First-principles data

| compound | symmetry | case | measured | theory | remark | result |
|---|---|---|---|---|---|---|
| KRhF6 | R-3 | at 20 GPa | KRhF6 (R-3) at ambient pressure: a = 7.46 Å (powder XRD) | r2SCAN | - | a 6.696 Å; unit-cell edge length c 6.430 Å; crystallographic density Dx 5.107 g cm⁻³; average nearest-neighbor distance 1.928 Å; shortest Rh–X distance (X in the first shell) 1.844 Å; first-shell Rh bond distance (max.) 1.844 Å |
| GaAl2BN4 | I-4 | at 9 GPa | - | r2SCAN | - | a 4.181 Å; unit-cell edge length c 8.285 Å; crystallographic density Dx 4.368 g cm⁻³; average nearest-neighbor distance 1.710 Å; shortest N–X distance (X in the first shell) 1.607 Å; first-shell N bond distance (max.) 1.607 Å |
| Zn4SnSiO8 | I-4 | - | - | AM05 | - | heat of formation -1.65 eV per atom |
| KGaO2 | P6_3/mmc | - | - | HISS | - | theoretical Eg 6.01 eV |
| Nb2NiAl3 | R-3m | - | - | HSE06 | - | theoretical Eg 0.00 eV |
| TiNbCoSi2 | I-4m2 | at 5 GPa | - | r2SCAN | - | a 3.679 Å; unit-cell edge length c 10.92 Å; crystallographic density Dx 5.748 g cm⁻³; average nearest-neighbor distance 2.438 Å; shortest Nb–X distance (X in the first shell) 2.448 Å; first-shell Nb bond distance (max.) 2.602 Å |
| HfSnO4 | Cmmm | -4.5% biaxial strain in the (001) plane, other dimensions held | - | LDA (VWN) | - | theoretical minimum direct band gap 2.911 eV |
| MnSe2 | P6_3/mmc | - | - | r²SCAN+rVV10 | not the ground state | crystallographic density Dx 5.566 g cm⁻³; average nearest-neighbor distance 2.514 Å; a 3.486 Å; unit-cell edge length c 12.07 Å; average distance from the Mn site to its 6 nearest neighbors 2.514 Å |
| AgCN | P6mm | - | AgCN (R3m): highest zone-centre phonon = 2164 cm⁻¹ (powder, infrared spectroscopy) | rVV10 | doubtful: it relaxed to a cell whose proportions differ from the given one's by over 8%; without LO-TO splitting | maximum zone-center phonon frequency (no LO-TO splitting) 2204 cm-1 |
| PdPtSb2 | P-3m1 | - | - | LDA (VWN) | - | density of electronic states g(E) within roughly 0.4 eV on either side of the Fermi level 0.501 states/eV per atom |
| Ag2HgGeTe4 | I-42m | +1.5% biaxial strain in the (100) plane | - | PET-OMat-S+D3(BJ) (machine-learned potential) | without LO-TO splitting | maximum zone-center phonon frequency (no LO-TO splitting) 215 cm-1 |
| ordered In0.25Ga0.5Al0.25 | R-3m | - | - | PBEsol | - | density of electronic states g(E) within roughly 0.2 eV on either side of the Fermi level 0.425 states/eV per atom; mean Fermi velocity ⟨vF⟩ 11.82 10⁵ m/s; elastic stiffness c11 68.58 GPa; elastic stiffness c12 46.30 GPa; elastic stiffness c13 50.57 GPa; elastic stiffness c33 69.95 GPa |